Simulation summary

Calculations on Ta₂AlC MAX phase [P6₃/mmc] with HSE06+D3 yield a volume of 13.7 Å³/atom. With AM05, we obtain for hexagonal Na₃Sb a volume of 29.4 Å³/atom. Measurements on Na3Sb (P63/mmc) find a volume of 29.48 Å³/atom (diffraction). With revPBE+D3, we obtain for Ba4Ag3Ge20 [Pm-3n] a volume of 23.5 Å³/atom. In experiments on Ba4Ag3Ge20 (Pm-3n), the volume is 23.59 Å³/atom (diffraction). With DFT (PBEsol), we obtain for BaFe₂Se₃ [Pnma] a volume of 22.4 Å³/atom. Measurements on it find a volume of 24.50 Å³/atom (5 K, diffraction). Calculations on schafarzikite (FeSb₂O₄) with AM05 yield a volume of 15.2 Å³/atom. Experiment gives FeSb2O4 (P42/mbc) a volume of 15.58 Å³/atom (diffraction). With AM05, we obtain for C-type Gd₂O₃ a volume of 15.5 Å³/atom. Measurements on it find a volume of 15.70 Å³/atom (diffraction). With PBE+D3, we obtain for orthorhombic Ba₂SiO₄ [Pnma] a volume of 15.9 Å³/atom. In the lab, Ba2SiO4 (Pnma) shows a volume of 15.84 Å³/atom (diffraction). Calculations on linnaeite (Co₃S₄) with r2SCANh yield a volume of 15.4 Å³/atom. Experiment gives it a volume of 14.84 Å³/atom (diffraction).